First-principles data

| crystal | space group | case | measured | theory | remark | result |
|---|---|---|---|---|---|---|
| hcp Ag | P6_3/mmc | hcp (A3) input geometry | Ag (Fm-3m): Poisson's ratio 0.367 (293 K, isotropic aggregate); Ag (fcc, Fm-3m): shear modulus 30.3 GPa, Young's modulus 76 GPa (293 K) | GGA-PBEsol | - | density of states within about 0.2 eV of the Fermi energy 0.290 states/eV per atom; average electron speed at the Fermi level 12.89 10⁵ m/s; polycrystalline shear modulus in the Voigt-Reuss-Hill approximation 35.43 GPa; VRH Young's modulus 96.53 GPa; energy relative to fcc 4.09 meV per atom; Poisson's ratio from the Hill-averaged bulk and shear moduli 0.362 |
| TaBiV2O10 | Pm | - | - | r²SCAN | doubtful: it includes the strain energy of another functional's geometry | E_form -2.1 eV per atom |
| trigonal GaIn3Se3S | P3m1 | +2.4% isotropic strain within the (0001) plane | - | PET-OMAD-S+D3(BJ) (machine-learned potential) | - | V/N 26 Å3/atom |
| D022 Pd3Nb | I4/mmm | +1.2% isotropic strain within the (100) plane | unstrained Pd3Nb (I4/mmm): volume 14.90 Å³/atom (diffraction) | GGA-PBE | - | V/N 16 Å3/atom |
| rutile SnO2 | P42/mnm | - | highest zone-centre phonon 776 cm⁻¹ (rutile, B2g Raman) | GGA-PBE | without LO-TO splitting | highest-frequency Γ mode without LO–TO splitting 685 cm⁻¹ |
| orthorhombic TaScO4 | Pbcn | - | - | GGA-PBE | - | theoretical density 6.797 g/cm3; mean nearest-neighbour distance 1.985 Å; lattice parameter a 4.565 Å; b lattice parameter 12.26 Å; lattice parameter c 5.062 Å; average nearest-neighbor distance at the 6-coordinate Sc site 2.112 Å |
| rhombohedral InBN2 | R-3m | - | - | GGA-PBEsol | - | theoretical density 7.221 g/cm3; mean nearest-neighbour distance 1.988 Å; lattice parameter a 2.871 Å; lattice parameter c 14.85 Å; average nearest-neighbor distance at the 6-coordinate B site 1.890 Å |
| orthorhombic W2GeSiO8 | Pmmm | +6.75% [001]/[100] shear strain | - | PW91 | - | density of states within about 0.4 eV of the Fermi energy 0.332 states/eV per atom |
| hexagonal AgBSi | P6_3/mmc | at 7.5 GPa | - | optB86b-vdW | - | V/N 13 Å3/atom |
| cubic MnCu3KS4 | P-43m | - | - | revPBE | - | magnetic moment 0.3 Bohr magnetons per atom |
| orthorhombic MgAs2O6 | Cmmm | - | - | GGA-PBEsol | doubtful: the gap is so narrow that the bands may be inverted | hole effective mass (harmonic mean over directions) 1.762 m_0 |
| rhombohedral Sn2GaInO6 | R3 | - | - | SevenNet-0 (machine-learned potential) | - | minimum optical phonon frequency ω_min at the Γ point (imaginary modes negative) 78.24 cm⁻¹ |
| hexagonal InCsO2 | P6_3/mmc | at 16 GPa | - | GGA-PBEsol | - | computed bandgap energy 2.7 eV |
| monoclinic MoW3Ta2C6 | Cm | - | - | PET-OMat-S (machine-learned potential) | - | minimum optical phonon frequency ω_min at the Γ point (imaginary modes negative) 129.4 cm⁻¹ |
| rhombohedral SnTiBiNaO6 | R3 | uniaxially strained by -2% along [11-20] | - | SCAN | - | hole effective mass (harmonic mean over directions) 1.620 m_0 |
| orthorhombic MoWSi4 | Cmmm | - | - | GGA-PBEsol | without LO-TO splitting | highest-frequency Γ mode without LO–TO splitting 449 cm⁻¹ |